Simulation summary

La$_3$AuS$_6$ in #2, -3.6% biaxial strain in the (001) plane / HSE06 hybrid DFT / theoretical smallest direct gap 1.818 eV / energy relative to the unstrained cell 23.16 meV/atom / mean in-plane stress, positive in tension -4.061 GPa
ordered CdS$_{0.25}$Se$_{0.25}$Te$_{0.5}$ in R3m, -0.5% (0001) biaxial strain / Stillinger-Weber (force field) / lowest optical phonon at the zone centre (negative if imaginary) 41.72 cm⁻¹
Mg$_4$SnGe in #123 / WC (remark: doubtful: it includes the strain energy of another functional's geometry) / energy of mixing from Mg2Ge and Mg2Sn in the Fm-3m structure 14.82 meV/atom
HgSnSe in Cmme / r²SCAN+rVV10 / energy of formation -0.28 eV/atom
AuCuIn2O4 in P-6m2 / LDA+U / volume 13.7 Å³/atom
CsZnTlF4 in I4mm, +3% uniaxial strain along [001], other dimensions held / SevenNet-0 (machine-learned potential) / energy relative to the unstrained cell 1.492 meV/atom / uniaxial stress, positive in tension 0.688 GPa
Ta2NbAsSb2 in No. 38 / HSE06 hybrid DFT / elastic Debye temperature 355.2 K
antifluorite dicalcium silicide, +4.5% uniaxial strain along [001], other dimensions held / r2SCAN meta-GGA / energy relative to the unstrained cell 16.25 meV/atom / uniaxial stress, positive in tension 3.745 GPa
GaAlTe$_2$ in #187 / rVV10 (remark: doubtful: the gap is so narrow that the bands may be inverted) / hole mass (harmonic mean over directions) 0.163 m_e
VPb2Br6 in C2/m, on the lattice of VPb2I6 / PBEsol+DMFT / theoretical band gap 2.08 eV
Y$_3$AlN in #221, +1.6% biaxial strain in the (111) plane, other dimensions held / r2SCAN meta-GGA / mean distance to the nearest neighbour 2.606 Å / shortest distance from N to its first shell of neighbours 2.410 Å / longest distance from N to its first shell of neighbours 2.410 Å
CsNaPH in P3m1, at 2 GPa / HSE06 hybrid DFT / theoretical band gap 2.17 eV
Mg$_2$PtZn in #225 / HSE12s / density of states within about 0.2 eV of the Fermi level 0.252 states/eV per atom / mean Fermi velocity 12.98 10⁵ m/s
NiAs-type barium oxide, +2% biaxial strain in the (10-10) plane, other dimensions held / r2SCAN meta-GGA (remark: without LO-TO splitting) / top optical phonon 413 cm-1; vs experiment: unstrained BaO (Fm-3m): highest zone-centre phonon 146 cm⁻¹ (infrared TO mode)
hafnium oxide in #31 / DFT-LDA / volume 10.7 Å³/atom; vs experiment: HfO2 (P21/c): volume 11.53 Å³/atom (diffraction)
In$_3$GaN$_2$SbAs in #8 / r2SCAN meta-GGA / density 6.303 g/cm³ / mean distance to the nearest neighbour 2.226 Å / lattice constant a 12.61 Å / lattice constant b 3.910 Å / lattice constant c 6.912 Å / β of the conventional cell 98.87 °